PBEsol gives Ga₅InSb₆ [No. 115] an E_f of -0.1 eV/atom.

RPA@r2SCAN predicts that SnIn₂S [No. 166] has an E_f of -0.2 eV/atom.

LAK gives ZnAg₂Au [No. 119] an E_f of -0.1 eV/atom.

PET-OMat-S (machine-learned potential) gives C16 NiZr₂ [No. 140] an E_f of -0.3 eV/atom. When NiZr2 (I4/mcm) is measured, the formation enthalpy is -112 kJ/mol (powder, calorimetry).

LDA predicts that NbZr₂LuO₈ [No. 82] (remark: doubtful: it includes the strain energy of another functional's geometry) has an E_f of -3.6 eV/atom.

HSE06 predicts that PdNiHfMg [No. 35] has an E_f of -0.6 eV/atom.

r2SCAN predicts that P4Se3 [R-3m] (remark: doubtful: it includes the strain energy of another functional's geometry) has an E_f of 0.1 eV/atom.

r2SCAN predicts that Pt3Si2 [R-3m] has an E_f of -0.4 eV/atom.

PBEsol+D3(BJ) gives NaMgP [R-3m] (remark: doubtful: it includes the strain energy of another functional's geometry) an E_f of -0.6 eV/atom.

AM05 gives HfAg₂Rb₂S₄ [No. 21] (remark: doubtful: it includes the strain energy of another functional's geometry) an E_f of -1.0 eV/atom.

MS2 gives Mg2CuGaS4 [I-42m] an E_f of -1.1 eV/atom.

PBEsol predicts that Ag₂Ba₂SeTeBr₂ [No. 99] has an E_f of -1.3 eV/atom.

PBEsol predicts that HgSnS₂ [No. 164] has an E_f of -0.3 eV/atom.

WC gives AlReGe [No. 129] (remark: doubtful: it includes the strain energy of another functional's geometry) an E_f of -0.2 eV/atom.

LDA gives Co₄Ru₃Ni [No. 21] (remark: doubtful: it includes the strain energy of another functional's geometry) an E_f of 0.2 eV/atom.

RPA@r2SCAN gives AlGaCu [No. 216] an E_f of -0.1 eV/atom.

optB88-vdW gives Ni2ZrGe2 [I4/mmm] an E_f of -0.5 eV/atom.

LDA gives RbLiMgS2 [I-4m2] an E_f of -1.5 eV/atom.

PBEsol gives In2B3P5 [Imm2] an E_f of -0.1 eV/atom.

BLYP gives ZnCu₂SiS₂Se₂ [No. 42] an E_f of -0.5 eV/atom.

LAK gives InGa₂P₂Bi [No. 8] (remark: doubtful: it includes the strain energy of another functional's geometry) an E_f of -0.3 eV/atom.

PBEsol predicts that SrCaCl4 [P4/nmm] (2 + 2 superlattice) has an E_f of -2.5 eV/atom.

rev-vdW-DF2 predicts that GaLiSeS [No. 24] has an E_f of -1.0 eV/atom.

rVV10 predicts that Sn3PtS6Se2 [P3m1] has an E_f of -0.4 eV/atom.